FePd in R-3m, (11-20) surface, 8.2 Å film by GGA-PBE -> magnetic moment per atom 1.7 μB per atom
moly disulfide (MoS$_{2}$), $\mathrm{v_{Mo}}^{0}$ center in a sheet, 36-atom cell by GGA-PBE -> thickness between the outermost atoms 3.164 Å, average outward displacement of the defect's nearest neighbors 0.070 Å, maximum host-atom displacement 0.080 Å
Hg2ZnTe3 in C2 by GGA-PBEsol -> mean atomic volume 28 Å^3/atom
Hf$_{2}$ZrNbO$_{8}$ in Amm2, $\mathrm{Nb_{i}}^{0}$ center, 24-atom cell by GGA-PBEsol -> maximum host-atom displacement 0.272 Å
Al$_{6}$P$_{2}$AsSb$_{3}$ in Pmm2, $\mathrm{Al_{P}}^{0}$ center (site 2 of 2), 24-atom cell, from the pure elements by DFT-LDA (remark: doubtful: it includes the strain energy of another functional's geometry) -> E$_{f}$ 3.4 eV
TiSn3O8 in R-3 by GGA-PBE -> mean atomic volume 11 Å^3/atom
CdHgZnTe3 in Imm2, (100) surface, 9.0 Å film by PET-OMAD-S+D3(BJ) (machine-learned potential) -> E$_{surf}$ 0.5 J/m^2
Cs4HfZrI8Br4 in C2/m by r²SCAN (remark: doubtful: it includes the strain energy of another functional's geometry) -> Cs$_{4}$HfZrI$_{12}$–Cs$_{4}$HfZrBr$_{12}$ mixing energy (R$\bar{3}$m endmembers as reference) 4.198 meV/atom
C40 niobium disilicide in P6$_{2}$22, (0001) facet, 4.4 Å film by DFT-LDA -> vacuum work function 4.5 eV; vs measured: NbSi2 (P6222): work function 4.18 eV (298 K)
MgZnO$_{2}$ in P3m1, (11$\bar{2}$0) facet, 8.2 Å film by DFT-LDA -> ionization potential (IP) 5.9 eV
Na$_{7}$Al$_{3}$O$_{8}$ in P$\bar{1}$, $\mathrm{v_{Al}}^{0}$ center (site 1 of 3), 36-atom cell by r²SCAN -> average outward displacement of the defect's nearest neighbors 0.302 Å, maximum host-atom displacement 0.678 Å
BiSb$_{3}$Te$_{6}$, $\mathrm{Br_{Te}}$ center (site 1 of 6) in a sheet, 1 in 12 by GGA-PBE (remark: doubtful) -> total spin magnetic moment of the cell 0.288 Bohr magnetons, largest local magnetic moment (spin contribution) 0.018 Bohr magnetons
Tl$_{3}$AsSe$_{2}$S in Cm by r²SCAN -> mean atomic volume 29 Å^3/atom
Heusler Co$_{2}$MnGa, $\mathrm{Mn_{Ga}}^{0}$ center, 32-atom cell, from the pure elements by GGA-PBEsol (remark: doubtful: it includes the strain energy of another functional's geometry) -> E$_{f}$ 1.1 eV
rutile hafnium(IV) oxide, (001) facet, 4.8 Å film by r²SCAN -> calculated smallest valence-to-conduction band gap at the same k-point 3.068 eV; vs measured: bulk HfO2 (phase not stated): smallest direct gap 5.9 eV
Ga$_{3}$PAs$_{2}$ in P3m1, $\mathrm{Ge_{P}}$ center (site 1 of 2), 1 in 6 by GGA-PBEsol (remark: doubtful) -> total spin magnetic moment of the cell 0.170 Bohr magnetons, largest local magnetic moment (spin contribution) 0.014 Bohr magnetons
Sn$_{2}$Si$_{4}$C$_{3}$Ge$_{3}$ in Pmm2, $\mathrm{Al_{Si}}$ center (next to 4 Ge), 1 in 8 by r²SCAN+rVV10 -> electronic DOS in a window of about ±0.4 eV centered on the Fermi energy 0.092 states/eV per atom
β-trisilicon tetranitride, (0001) facet, 7.3 Å film by DFT-LDA -> ionization potential (IP) 6.2 eV
W$_{4}$Mo in Fmmm, (010) facet, 4.5 Å film by GGA-PBE -> vacuum work function 4.6 eV
HfSn$_{2}$S$_{6}$ in C2/m, 2D form, 2 layers by PBE+D3(BJ) -> orientationally averaged effective hole mass (harmonic average) 0.389 m₀
15R-zinc monosulfide by GGA-PBEsol -> mean atomic volume 19 Å^3/atom; vs measured: volume 19.85 Å³/atom (15-layer polytype, diffraction)
Zn$_{3}$CdO$_{4}$ in Pm$\bar{3}$m by PBE+D3(BJ) (remark: doubtful: it includes the strain energy of another functional's geometry) -> CdO–ZnO mixing energy (Fm$\bar{3}$m endmembers as reference) 92.13 meV/atom
Sc$_{2}$YInO$_{6}$ in R3 by GGA-PBEsol -> electron effective mass m* 0.52 m₀
GeSi$_{2}$N$_{4}$ in Cc, $\mathrm{Ce_{Si}}$ center (site 2 of 2), 1 in 8 by GGA-PBE -> calculated widest DOS gap near the Fermi level E$_{F}$ 1.192 eV, calculated HOMO-LUMO gap 1.192 eV